First-principles data

Formula & Space group & System & Theory & Remark & Result & measured \\
\hline
HfSn3S7Se & Pm & -1% uniaxial strain along [100] & PBE+D3(BJ) & - & atomic volume 22.7 Å3/atom & - \\
orthorhombic Sc$_2$AlN$_3$ & #71 & biaxially strained by +3% in the (001) plane & DFT (LDA) & - & hole effective mass (harmonic mean over directions) 0.432 m_0; E(ε) − E(0) 28.49 meV atom⁻¹; mean in-plane normal stress in the tension-positive convention 14.42 GPa & - \\
monoclinic Pt$_2$CoNi & #10 & - & DFT-PBEsol & - & average distance from the Pt site to its 12 nearest neighbors 2.642 Å & - \\
CdHg2Te3 & C222 & - & MACE-MPA-0 (machine-learned potential) & - & B$_0$ 36 GPa & - \\
tetragonal Ge$_2$Si & #139 & - & rVV10 & doubtful: it includes the strain energy of another functional's geometry & relative total energy (Cmcm phase taken as zero) 438.2 meV atom⁻¹ & - \\
TaNb3C2N2 & Pmm2 & - & BLYP & - & calculated bandgap energy 0.00 eV & - \\
trigonal Ga$_2$Ge$_2$Se$_2$S$_3$ & #156 & - & r2SCAN+rVV10 & - & density of states at the Fermi level 0.067 states/eV per atom & - \\
rhombohedral BiSb$_3$Te$_6$ & #160 & -3.6% axial strain in the [1$\bar{1}$00] direction & PBE+D3(BJ) & - & E(ε) − E(0) 6.647 meV atom⁻¹; σ$_{uniaxial}$ (tensile > 0) -1.801 GPa & - \\
rhombohedral In$_4$GaP$_5$ & #160 & - & PET-MAD-S 1.6 (machine-learned potential) & - & second-order elastic constant C$_{44}$ 28.93 GPa & - \\
monoclinic ZnReS$_4$ & #10 & pressurized to 9 GPa & DFT-PBE & - & calculated bandgap energy 0.00 eV & - \\
hexagonal Cu$_2$InAlO$_4$ & #187 & +1% axial strain in the [0001] direction & DFT-PBEsol & - & cell parameter a 3.057 Å; length of lattice vector c 23.31 Å; calculated density 5.860 g/cm3; avg. NN distance r$_{NN}$ 1.904 Å; shortest Cu–neighbor distance in the first coordination shell 1.847 Å; longest Cu–X distance (X = first-shell neighbor) 1.857 Å & - \\
monoclinic PtPdSe$_2$S$_2$ & #4 & +3% axial strain in the [100] direction & DFT-HSE06 & - & calculated lowest direct bandgap 1.551 eV & - \\
orthorhombic HfTiO$_4$ & #47 & +0.75% axial strain in the [010] direction & PET-OMat-S (machine-learned potential) & - & E(ε) − E(0) 0.753 meV atom⁻¹; σ$_{uniaxial}$ (tensile > 0) 2.744 GPa & - \\
NiAs-type PtSn & #194 & -3% axial strain in the [11$\bar{2}$0] direction & DFT-PBEsol & - & DOS near E$_F$ (about ±0.2 eV) 0.364 states/eV per atom; average Fermi velocity 9.743 10⁵ m/s; E(ε) − E(0) 4.556 meV atom⁻¹; σ$_{uniaxial}$ (tensile > 0) -2.371 GPa & - \\
CsRbClI & P4mm & -1.2% biaxial strain in the (001) plane & DFT-r2SCAN & - & calculated bandgap energy 4.78 eV & - \\
rhombohedral Hf$_2$IrAgSn$_2$ & #160 & - & DFT-PBE & - & m$_e$* 0.43 m_0 & - \\
CaPbO3 & Pm-3m & - & DFT-PBE & doubtful & DOS near E$_F$ (about ±0.2 eV) 0.104 states/eV per atom & - \\
monoclinic HfZrO$_4$ & #7 & biaxially strained by +1% in the (001) plane & DFT-PBEsol & - & longest O–X distance (X = first-shell neighbor) 2.259 Å; ε$_⊥$ (normal to the (001) plane) -0.699 % & - \\
hexagonal Cr$_4$GaAlC$_2$ & #187 & biaxially strained by -0.5% in the (0001) plane & WC & - & DOS near E$_F$ (about ±0.2 eV) 0.834 states/eV per atom & - \\
hexagonal close-packed Ir & - & pressurized to 15 GPa & DFT-PBEsol & - & lowest zone-center optical phonon frequency (negative if imaginary) 140.5 1/cm & - \\
rhombohedral MnCdC$_2$O$_6$ & #148 & - & DFT-PBEsol & - & m$_e$* 0.81 m_0 & - \\
trigonal Co$_2$Ag$_3$Cu$_{11}$ & #156 & -2.4% axial strain in the [0001] direction & EAM (force field) & - & atomic volume 12.9 Å3/atom & - \\
CdCl2-type NiCl$_2$ & #166 & biaxially strained by -4.5% in the (0001) plane & PBE+D3(BJ) & - & atomic volume 18.4 Å3/atom & unstrained NiCl2 (R-3m): volume 20.31 Å³/atom (diffraction) \\
CaTiCo10 & P6/mmm & - & PET-OMat-S (machine-learned potential) & without LO-TO splitting & highest-frequency Γ mode without LO–TO splitting 342 1/cm & - \\
rhombohedral ScGaAl$_2$O$_6$ & #146 & - & MACE-MPA-0+D3(BJ) (machine-learned potential) & - & atomic volume 9.6 Å3/atom & - \\
monoclinic Ga$_2$AlPAs$_2$ & #6 & biaxially strained by +2% in the (001) plane & DFT-PBEsol & - & longest Al–X distance (X = first-shell neighbor) 2.466 Å; ε$_⊥$ (normal to the (001) plane) -0.966 % & - \\
monoclinic MgCd$_2$Cu$_2$HgO$_6$ & #8 & - & DFT-PBEsol & - & calculated density 6.804 g/cm3; avg. NN distance r$_{NN}$ 2.034 Å; cell parameter a 12.74 Å; cell parameter along the b axis 3.474 Å; length of lattice vector c 7.651 Å; lattice parameter β (conventional cell) 104.0 degrees & - \\
hexagonal Mo₃ReS₈ & P-6m2 & under biaxial strain of +3% in the (0001) plane & PBE+D3(BJ) & - & maximum local spin moment 0.342 μ_B; E(ε) − E(0) 18.27 meV atom⁻¹; mean in-plane normal stress in the tension-positive convention 5.677 GPa & - \\
trigonal GaIn$_5$N$_6$ & #156 & +2.4% axial strain in the [0001] direction & DFT-PBEsol & - & atomic volume 15.0 Å3/atom & - \\
rhombohedral HgAsSe$_2$ & #166 & - & PET-OMat-S (machine-learned potential) & - & second-order elastic constant C$_{44}$ 5.68 GPa; Poisson's ratio ν$_H$ in the Hill approximation 0.395; speed of sound (longitudinal, polycrystalline) 3.009 km s⁻¹; speed of sound (shear waves, polycrystal) 1.254 km s⁻¹; θ$_D$ from elastic constants 146.7 K & - \\
Fe2CoPt & Pmmm & - & TPSS & - & DOS near E$_F$ (about ±0.2 eV) 0.993 states/eV per atom; average Fermi velocity 3.093 10⁵ m/s; degree of spin polarisation around E$_F$ -62.99 %; maximum local spin moment 2.694 μ_B & - \\
orthorhombic TiTaSi$_4$ & #22 & pressurized to 8 GPa & DFT-PBE & - & DOS near E$_F$ (about ±0.2 eV) 0.249 states/eV per atom & - \\